DFT results

At the GGA-PBE level, Ce2Ir4Si3P [P4mm] shows a cell volume per atom of 16.8 Å^3/atom.

According to r²SCAN, InAlSe2 [P-6m2] has a mass per unit volume of 4.39 g/cm^3 and a cohesive energy per atom of 3.50 eV/atom.

At the r2SCAN+U+rVV10 level, Fe(OH)2 [P21] shows a max. atomic moment of 3.40 μB, a magnetization of 0.00 T and a min(E_non-FM) − EFM of -13 meV per magnetic atom. Experimentally, Fe(OH)2 (P-3m1) has an ordered moment of 3.5 μB (for Fe, 10 K, neutron powder diffraction).

According to r2SCAN+D4, Pt₂AuS₂Cl₂ [C2/m, no. 12] has a magnetic moment of 0.00 μB per atom.

At the GGA-PBE level, yttrium(III) telluride (Y₂Te₃) [R-3m, no. 166] shows an enthalpy of formation of -1.39 eV/atom.

According to r²SCAN, Ta3Ru [Pm-3n] has a bulk modulus of 244 GPa.

According to r2SCAN+U, V₂O₃F [Amm2, no. 38] has a calculated band gap of 0.49 eV.

At the r²SCAN level, CrGeO3(OH) [Pm] shows a bulk modulus of 185 GPa.

According to an optimally tuned hybrid with spin-orbit coupling, BiSb₃O₈ [C2, no. 5] has a calculated band gap of 4.08 eV.

According to r²SCAN, LiTlCl₂ [Cmcm, no. 63] has a mass per unit volume of 4.56 g/cm^3, a formation energy with respect to competing phases of 6 meV atom⁻¹ and a cohesive energy per atom of 3.18 eV/atom.

According to r²SCAN, La₂Ni₂I [P2/m, no. 10] (spin polarisation off) has a mass per unit volume of 6.53 g/cm^3, a cohesive energy per atom of 4.41 eV/atom and a DOS(EF) of 0.64 per eV per atom.

At the GGA-PBE level, molybdenum disulfide (MoS₂) [Imm2, no. 44] shows a cell volume per atom of 19.2 Å^3/atom. In the lab, MoS2 (R3m) shows a volume of 17.73 Å³/atom (diffraction).